How well do first-principles methods describe C3H18ClLaNO13P3 (Cc)?

Volume
- calculated, r2SCAN+rVV10: 9.48 Å³/atom
- expt.: 9.81 Å³/atom (150 K, diffraction)